tungstenite (WS2) [P63/mmc, No. 194], nanosheet, 1L by rev-vdW-DF2 → electron affinity χ 4.04 eV [lab value: WS2 (R3m): electron affinity 3.62 eV (film, 1 layer, inverse photoemission with UPS)]